How well do first-principles methods describe AlB2-type YbB2?

Lattice constant a. Calculations give 3.228 Å with DFT-r2SCAN. Measurements give 3.25 Å (AlB2 type) and 3.25 Å (hexagonal).

Density. Calculations give 9.32 g/cm³ with DFT-r2SCAN and 9.31 g/cm³ with DFT-PBE. Experiment gives 9.47 g/cm³ (hexagonal, theoretical (X-ray) density).

Lattice constant c. Calculations give 3.837 Å with DFT-r2SCAN. Experiment gives 3.732 Å (hexagonal) and 3.732 Å (AlB2 type).

Volume. Calculations give 11.58 Å³/atom with DFT-PBE and 11.56 Å³/atom with DFT-r2SCAN. Experiment gives 11.38 Å³/atom (diffraction).